Simulation summary

formula, space group, method, remark, result, experiment
Ba6Ir5O16, Cmce, DFT (r2SCAN), "has imaginary modes; may be too low, without LO-TO splitting", upper limit of the phonon spectrum 712 cm-1, -
Cr2Cu2O7, "C2/c, No. 15", r2SCAN+U, "has imaginary modes; may be too low, without LO-TO splitting", upper limit of the phonon spectrum 917 cm-1, -
Fe2GeO4, "I4_1/a, No. 88", r2SCAN+U, -, upper limit of the phonon spectrum 755 cm-1; maximum longitudinal phonon frequency at the Gamma point 745 cm-1; DOS-weighted average phonon frequency ωav 357 cm-1; θD (from mean phonon frequency) 686 K; largest phonon DOS gap 156 cm-1; vibrational zero-point energy 66.5 meV/atom, -
BiCoZr, "F-43m, No. 216", DFT (r2SCAN), -, upper limit of the phonon spectrum 267 cm-1; maximum longitudinal phonon frequency at the Gamma point 267 cm-1; DOS-weighted average phonon frequency ωav 163 cm-1; θD (from mean phonon frequency) 312 K; largest phonon DOS gap 25 cm-1; vibrational zero-point energy 30.3 meV/atom, "Debye temperature = 314 K (polycrystal, 295 K, from elastic constants, ultrasonic speeds of sound)"
Al2La2GeS8, "Cmc2_1, No. 36", DFT (r2SCAN), -, upper limit of the phonon spectrum 502 cm-1; maximum longitudinal phonon frequency at the Gamma point 502 cm-1; DOS-weighted average phonon frequency ωav 232 cm-1; θD (from mean phonon frequency) 445 K; largest phonon DOS gap 57 cm-1; vibrational zero-point energy 43.2 meV/atom, -
GaZnAgTe3, "Cm, No. 8", r2SCAN+rVV10, -, upper limit of the phonon spectrum 232 cm-1; maximum longitudinal phonon frequency at the Gamma point 232 cm-1; DOS-weighted average phonon frequency ωav 120 cm-1; θD (from mean phonon frequency) 230 K; largest phonon DOS gap 17 cm-1; vibrational zero-point energy 22.3 meV/atom, -
Sr2ScGaS5, Cmc21, DFT (r2SCAN), -, upper limit of the phonon spectrum 409 cm-1; maximum longitudinal phonon frequency at the Gamma point 408 cm-1; DOS-weighted average phonon frequency ωav 196 cm-1; θD (from mean phonon frequency) 376 K; largest phonon DOS gap 0 cm-1; vibrational zero-point energy 36.4 meV/atom, -
LaPdBi, F-43m, r2SCAN+rVV10, -, upper limit of the phonon spectrum 143 cm-1; maximum longitudinal phonon frequency at the Gamma point 138 cm-1; DOS-weighted average phonon frequency ωav 97 cm-1; θD (from mean phonon frequency) 186 K; largest phonon DOS gap 10 cm-1; vibrational zero-point energy 18.0 meV/atom, -
RhSiTe3, "R-3, No. 148", r2SCAN+rVV10, -, upper limit of the phonon spectrum 504 cm-1; DOS-weighted average phonon frequency ωav 172 cm-1; θD (from mean phonon frequency) 330 K; largest phonon DOS gap 137 cm-1; vibrational zero-point energy 32.0 meV/atom; gravimetric heat capacity at constant volume (298 K) 0.225 J g⁻¹ K⁻¹, -
WTeSe, P-3m1, r2SCAN+rVV10, -, upper limit of the phonon spectrum 298 cm-1; DOS-weighted average phonon frequency ωav 166 cm-1; θD (from mean phonon frequency) 318 K; largest phonon DOS gap 0 cm-1; vibrational zero-point energy 30.8 meV/atom; gravimetric heat capacity at constant volume (298 K) 0.181 J g⁻¹ K⁻¹, -
CaFeN3, Cmcm, DFT (r2SCAN), "has imaginary modes; may be too low, without LO-TO splitting", upper limit of the phonon spectrum 1617 cm-1, -
SnIn4CaS8, "R3m, No. 160", r2SCAN+rVV10, -, upper limit of the phonon spectrum 369 cm-1; DOS-weighted average phonon frequency ωav 173 cm-1; θD (from mean phonon frequency) 332 K; largest phonon DOS gap 19 cm-1; vibrational zero-point energy 32.2 meV/atom; gravimetric heat capacity at constant volume (298 K) 0.372 J g⁻¹ K⁻¹, -
MgRuSn4, I4/mcm, DFT (r2SCAN), -, upper limit of the phonon spectrum 281 cm-1; DOS-weighted average phonon frequency ωav 140 cm-1; θD (from mean phonon frequency) 268 K; largest phonon DOS gap 38 cm-1; vibrational zero-point energy 26.0 meV/atom; gravimetric heat capacity at constant volume (298 K) 0.239 J g⁻¹ K⁻¹, -
ordered Cd0.8Zn0.2O, "R3m, No. 160", DFT (r2SCAN), "may be too low, without LO-TO splitting", upper limit of the phonon spectrum 554 cm-1, -
InGaCrF6, C2, r2SCAN+U, -, upper limit of the phonon spectrum 546 cm-1; maximum longitudinal phonon frequency at the Gamma point 543 cm-1; DOS-weighted average phonon frequency ωav 247 cm-1; θD (from mean phonon frequency) 474 K; largest phonon DOS gap 29 cm-1; vibrational zero-point energy 45.9 meV/atom, -
InSe, "I4/mmm, No. 139", DFT (r2SCAN), "has imaginary modes; may be too low, without LO-TO splitting", upper limit of the phonon spectrum 227 cm-1, -
ordered Ba0.25Ca0.75F2, "Pm-3m, No. 221", DFT (r2SCAN), -, upper limit of the phonon spectrum 434 cm-1; maximum longitudinal phonon frequency at the Gamma point 434 cm-1; DOS-weighted average phonon frequency ωav 229 cm-1; θD (from mean phonon frequency) 439 K; largest phonon DOS gap 0 cm-1; vibrational zero-point energy 42.6 meV/atom, -
Hf, P6/mmm, DFT (r2SCAN), -, upper limit of the phonon spectrum 165 cm-1; DOS-weighted average phonon frequency ωav 107 cm-1; θD (from mean phonon frequency) 205 K; largest phonon DOS gap 0 cm-1; vibrational zero-point energy 19.8 meV/atom; gravimetric heat capacity at constant volume (298 K) 0.136 J g⁻¹ K⁻¹, "Hf (phase not stated): Debye temperature = 252 K (low-temperature limit, approximate)"
Ir3Fe, "Pm-3m, No. 221", DFT (r2SCAN), -, upper limit of the phonon spectrum 231 cm-1; DOS-weighted average phonon frequency ωav 147 cm-1; θD (from mean phonon frequency) 283 K; largest phonon DOS gap 0 cm-1; vibrational zero-point energy 27.4 meV/atom; gravimetric heat capacity at constant volume (298 K) 0.151 J g⁻¹ K⁻¹, -
TiBaTeO6, "P312, No. 149", DFT (r2SCAN), -, upper limit of the phonon spectrum 724 cm-1; maximum longitudinal phonon frequency at the Gamma point 724 cm-1; DOS-weighted average phonon frequency ωav 371 cm-1; θD (from mean phonon frequency) 711 K; largest phonon DOS gap 40 cm-1; vibrational zero-point energy 69.0 meV/atom, -
CrAlSbO6, "P4_2nm, No. 102", r2SCAN+U, -, upper limit of the phonon spectrum 815 cm-1; DOS-weighted average phonon frequency ωav 439 cm-1; θD (from mean phonon frequency) 841 K; largest phonon DOS gap 0 cm-1; vibrational zero-point energy 81.6 meV/atom; gravimetric heat capacity at constant volume (298 K) 0.522 J g⁻¹ K⁻¹, -
Ir3S8, "R-3, No. 148", DFT (r2SCAN), "may be too low, without LO-TO splitting", upper limit of the phonon spectrum 442 cm-1, -
Bi2ZnMg2, "Ibam, No. 72", r2SCAN+rVV10, -, upper limit of the phonon spectrum 233 cm-1; DOS-weighted average phonon frequency ωav 117 cm-1; θD (from mean phonon frequency) 224 K; largest phonon DOS gap 13 cm-1; vibrational zero-point energy 21.7 meV/atom; gravimetric heat capacity at constant volume (298 K) 0.227 J g⁻¹ K⁻¹, -
Ho3CuSiS7, P63, DFT (r2SCAN), -, upper limit of the phonon spectrum 574 cm-1; maximum longitudinal phonon frequency at the Gamma point 574 cm-1; DOS-weighted average phonon frequency ωav 222 cm-1; θD (from mean phonon frequency) 425 K; largest phonon DOS gap 95 cm-1; vibrational zero-point energy 41.2 meV/atom, -
B1 LiCl, -, DFT (r2SCAN), -, upper limit of the phonon spectrum 403 cm-1; maximum longitudinal phonon frequency at the Gamma point 400 cm-1; DOS-weighted average phonon frequency ωav 195 cm-1; θD (from mean phonon frequency) 375 K; largest phonon DOS gap 0 cm-1; vibrational zero-point energy 36.3 meV/atom, "zone-centre LO phonon = 398 cm⁻¹ (derived from TO frequency and measured dielectric constants, Lyddane-Sachs-Teller relation), Debye temperature = 422 K (calorimetric, limit T to 0 K)"
hexagonal NiCsF3, -, r2SCAN+U, -, upper limit of the phonon spectrum 460 cm-1; DOS-weighted average phonon frequency ωav 222 cm-1; θD (from mean phonon frequency) 427 K; largest phonon DOS gap 12 cm-1; vibrational zero-point energy 41.4 meV/atom; gravimetric heat capacity at constant volume (298 K) 0.445 J g⁻¹ K⁻¹, -
K2Pt(CN)6, P-31m, DFT (r2SCAN), -, upper limit of the phonon spectrum 2279 cm-1; DOS-weighted average phonon frequency ωav 524 cm-1; θD (from mean phonon frequency) 1006 K; largest phonon DOS gap 1741 cm-1; vibrational zero-point energy 97.5 meV/atom; gravimetric heat capacity at constant volume (298 K) 0.641 J g⁻¹ K⁻¹, -
TaBa3As3O, "Pnma, No. 62", r2SCAN+rVV10, -, upper limit of the phonon spectrum 696 cm-1; maximum longitudinal phonon frequency at the Gamma point 696 cm-1; DOS-weighted average phonon frequency ωav 157 cm-1; θD (from mean phonon frequency) 302 K; largest phonon DOS gap 330 cm-1; vibrational zero-point energy 29.3 meV/atom, -
Ag2Mn(BO3)2, R-3, r2SCAN+U, -, upper limit of the phonon spectrum 1307 cm-1; maximum longitudinal phonon frequency at the Gamma point 1267 cm-1; DOS-weighted average phonon frequency ωav 472 cm-1; θD (from mean phonon frequency) 906 K; largest phonon DOS gap 210 cm-1; vibrational zero-point energy 87.8 meV/atom, -
WSn2O5, "P2_1/c, No. 14", r2SCAN+rVV10, -, upper limit of the phonon spectrum 945 cm-1; maximum longitudinal phonon frequency at the Gamma point 945 cm-1; DOS-weighted average phonon frequency ωav 326 cm-1; θD (from mean phonon frequency) 625 K; largest phonon DOS gap 92 cm-1; vibrational zero-point energy 60.6 meV/atom, -
BaB4Se7, "Pmn2_1, No. 31", DFT (r2SCAN), -, upper limit of the phonon spectrum 686 cm-1; DOS-weighted average phonon frequency ωav 288 cm-1; θD (from mean phonon frequency) 552 K; largest phonon DOS gap 188 cm-1; vibrational zero-point energy 53.5 meV/atom; gravimetric heat capacity at constant volume (298 K) 0.335 J g⁻¹ K⁻¹, -
PtMg2Si, "P6_3/mmc, No. 194", DFT (r2SCAN), -, upper limit of the phonon spectrum 415 cm-1; DOS-weighted average phonon frequency ωav 216 cm-1; θD (from mean phonon frequency) 414 K; largest phonon DOS gap 0 cm-1; vibrational zero-point energy 40.1 meV/atom; gravimetric heat capacity at constant volume (298 K) 0.331 J g⁻¹ K⁻¹, -